Simulation summary

AgAlTe2 (silver aluminum telluride) (P-3m1, trigonal); PBEsol (remark: without LO-TO splitting); top optical phonon 276 cm⁻¹
ordered Sn0.25Si0.75C (Amm2, orthorhombic), -1.6% [100] uniaxial strain; SevenNet-l3i5 (machine-learned potential) (remark: without LO-TO splitting); top optical phonon 810 cm⁻¹
Ba2TiSnO6 (Fm-3m, cubic), at 8 GPa; PBEsol (remark: without LO-TO splitting); top optical phonon 802 cm⁻¹
ordered Hf0.5Zr0.5Se2 (C2/m, monoclinic), +1.5% biaxial strain parallel to (100), zero out-of-plane strain; PBE+D3(BJ) (remark: without LO-TO splitting); top optical phonon 229 cm⁻¹
TiW (Cmmm, orthorhombic), -3% biaxial strain parallel to (001), zero out-of-plane strain; MACE-MPA-0 (machine-learned potential) (remark: without LO-TO splitting); top optical phonon 278 cm⁻¹
ordered Hf0.5Zr0.5S1.5Se0.5 (P3m1, trigonal); PBE+D3(BJ) (remark: without LO-TO splitting); top optical phonon 331 cm⁻¹
MgY2S4 (P-6m2, hexagonal), keeping the MgY2Se4 lattice; PET-OMat-S (machine-learned potential) (remark: without LO-TO splitting); top optical phonon 366 cm⁻¹
Ge2SnTiO6 (P4/mmm, tetragonal); PBE (remark: without LO-TO splitting); top optical phonon 792 cm⁻¹
Mg3Sb2P4 (P-43m, cubic), +3.6% (001) biaxial strain; r2SCAN (remark: without LO-TO splitting); top optical phonon 326 cm⁻¹
C15 HfNi2; r2SCAN (remark: without LO-TO splitting); top optical phonon 356 cm⁻¹
t-hafnia, -0.8% [100] uniaxial strain; r2SCAN (remark: without LO-TO splitting); top optical phonon 681 cm⁻¹ [measured: unstrained HfO2 (P21/c): highest zone-centre phonon = 773 cm⁻¹ (Raman scattering)]
graphite (carbon) (P6_3/mmc, hexagonal), -1% (0001) biaxial strain; rev-vdW-DF2 (remark: without LO-TO splitting); top optical phonon 1625 cm⁻¹ [measured: unstrained C (graphite, P63/mmc): highest zone-centre phonon = 1588 cm⁻¹ (E2u intralayer mode, IR active, infrared reflectance)]